Calculated properties

With DFT-PBE, we obtain for tetragonal Pb3CdS2Te2 (P4/mmm, No. 123) a cell volume per atom of 30.0 Å³/atom.
Calculations on trigonal Ta3Mo2CrN6 (P3m1, No. 156) (+1% biaxial strain in the (0001) plane) with DFT-PBE yield an electronic DOS in a window of about ±0.4 eV centered on the Fermi energy of 0.452 states/eV per atom.
With DFT-PBEsol, we obtain for cubic Ba (barium) (Fm-3m, No. 225) an electronic DOS in a window of about ±0.2 eV centered on the Fermi energy of 1.670 states/eV per atom, a mean magnitude of the group velocity on the Fermi surface of 2.410 10⁵ m/s, a direction-averaged Drude plasma frequency of 2.420 eV and a directionally averaged resistivity–mean free path product of 25.64 10⁻¹⁶ Ω m².
With DFT (LDA), we obtain for tetragonal SrCaZrTiO6 (I-4, No. 82) (+1% uniaxial strain along [100]) a lattice parameter c of 7.971 Å, a mass density of 5.004 g/cm3, a mean NN distance of 2.056 Å, a shortest bond length from Ti to its first coordination sphere of 1.934 Å, a longest Ti bond length in the first coordination shell of 1.946 Å and an average transverse strain of -0.252 %.
With DFT-PBE, we obtain for rhombohedral Hf2Ti3CN4 (R3m, No. 160) (+0.75% shear strain between [0001] and [1-100]) an electronic DOS in a window of about ±0.2 eV centered on the Fermi energy of 0.354 states/eV per atom, a strain-induced change in total energy of 0.357 meV atom⁻¹ and a shear stress τ of 1.438 GPa.
Calculations on rhombohedral Zr4MoN5 (R-3m, No. 166) (on the lattice of Ti4MoN5) with PW91 yield an electronic DOS in a window of about ±0.2 eV centered on the Fermi energy of 0.307 states/eV per atom.
Calculations on monoclinic Pt2Ni2GeSi3 (Pm, No. 6) (-0.8% biaxial strain in the (001) plane) with DFT-PBEsol yield a cell volume per atom of 13.6 Å³/atom.
With PET-OMat-S (machine-learned potential), we obtain for rhombohedral Al2PSb (R-3m, No. 166) a lowest optical phonon frequency at Γ (imaginary shown as negative) of 99.82 1/cm.
Calculations on rhombohedral Ni8GeSi7 (R3, No. 146) with DFT-PBE yield an electronic DOS in a window of about ±0.4 eV centered on the Fermi energy of 0.396 states/eV per atom.
Calculations on Heusler TiCo2Mn with DFT-PBE yield an electronic DOS in a window of about ±0.2 eV centered on the Fermi energy of 0.488 states/eV per atom, a mean magnitude of the group velocity on the Fermi surface of 2.986 10⁵ m/s, a spin polarization ratio near the Fermi energy of 61.24 %, a G_Hill of 80.20 GPa, a VRH Young's modulus of 208.3 GPa and a second-order elastic constant C11 of 241.8 GPa.
With DFT-PBE, we obtain for an atomically thin sheet of W2Mo2S7Se (+0.5% biaxial strain in its plane) (remark: doubtful) an orientationally averaged effective hole mass (harmonic average) of 2.879 m₀.
With revPBE, we obtain for Ag2B3 (P63/mmc) (on the lattice of Ru2B3) (remark: doubtful) an electronic DOS in a window of about ±0.2 eV centered on the Fermi energy of 0.268 states/eV per atom.
Calculations on orthorhombic AuIn4 (Ccce, No. 68) with DFT-PBE yield a longest Au bond length in the first coordination shell of 2.904 Å.
Calculations on trigonal PtAs2 (platinum diarsenide) (P-3m1, No. 164) with PBE+D3(BJ) yield a ΔHf of -0.18 eV/atom. Experimentally, PtAs2 (Pa-3) has a formation enthalpy of -176 kJ/mol, or -0.607 eV per atom (give or take 0.051, at 298 K, from decomposition pressures by torsion effusion).
With MACE-MPA-0 (machine-learned potential), we obtain for orthorhombic Fe9PtSn2 (Cmmm, No. 65) a cell volume per atom of 13.7 Å³/atom.
With DFT-PBEsol, we obtain for trigonal Ta5MoC3N3 (P3m1, No. 156) (+2% uniaxial strain along [11-20]) an electronic DOS in a window of about ±0.4 eV centered on the Fermi energy of 0.359 states/eV per atom, a strain-induced change in total energy of 6.890 meV atom⁻¹ and a σ_uniaxial (tensile > 0) of 10.57 GPa.